Compound, Space group, System, measured, Functional, Remark, Result
Pb2BiTaO6, P4/mmm, at 3 GPa, -, PBEsol, -, mean density of states in a window of roughly ±0.2 eV centred on EF 0.192 states/eV per atom
TiNbSi2, P4/mmm, -, -, PBE, -, lowest optical-branch frequency at the BZ center (negative for an imaginary mode) 103.5 1/cm
Sr2PbSnO6, P4/mmm, at 5 GPa, -, PBEsol, -, volume 14 A^3/atom
C40 chromium disilicide, P6_222, -, bulk modulus = 172 GPa (single crystal), r2SCAN, -, bulk modulus K 220 GPa
SrCaMn2Bi4, P4mm, +2.4% uniaxial strain along [100], -, PET-OMat-S (machine-learned potential), not the ground state, volume 29 A^3/atom
CsCl-type TiRu, -, "-2.4% biaxial strain in the (001) plane, other dimensions held", -, PET-OMAD-S (machine-learned potential), -, lowest optical-branch frequency at the BZ center (negative for an imaginary mode) 242.9 1/cm
Ag3Ni3Sn2, P-4m2, -, -, MACE-MPA-0 (machine-learned potential), -, bulk modulus K 111 GPa
KPb2PCl2, P-6m2, -, -, PBEsol, -, lowest optical-branch frequency at the BZ center (negative for an imaginary mode) 42.39 1/cm
Mo2S2SeTe, P3m1, -, -, LDA, -, theoretical Eg (direct) 1.270 eV
RePt3SSe7, P3m1, -, -, LDA, -, volume 20 A^3/atom
2H-germanium carbide, -, at 1.5 GPa, -, PET-OMAD-S (machine-learned potential), -, volume 12 A^3/atom
C15 ZrFe2, -, -2.25% uniaxial strain along [110], "unstrained ZrFe2 (MgCu2 type, Fd-3m): ordered moment = 1.56 μB (for Fe)", PBE, -, mean density of states in a window of roughly ±0.2 eV centred on EF 0.856 states/eV per atom; spin polarization P close to the Fermi level -15.40 %; maximum local spin moment 1.771 μ_B
ZrHfSi2, Pm, -, -, PBE, -, mean density of states in a window of roughly ±0.4 eV centred on EF 0.281 states/eV per atom
Ge3Si5, Pmm2, "+3% biaxial strain in the (001) plane, other dimensions held", -, PBEsol, -, lowest optical-branch frequency at the BZ center (negative for an imaginary mode) 81.70 1/cm
Ta3MoVC5, R3m, -, -, PBEsol, -, mean density of states in a window of roughly ±0.2 eV centred on EF 0.446 states/eV per atom
cubic BaFeO3, Pm-3m, -, -, WC, -, mean density of states in a window of roughly ±0.2 eV centred on EF 0.226 states/eV per atom; spin polarization P close to the Fermi level -12.37 %; maximum local spin moment 2.796 μ_B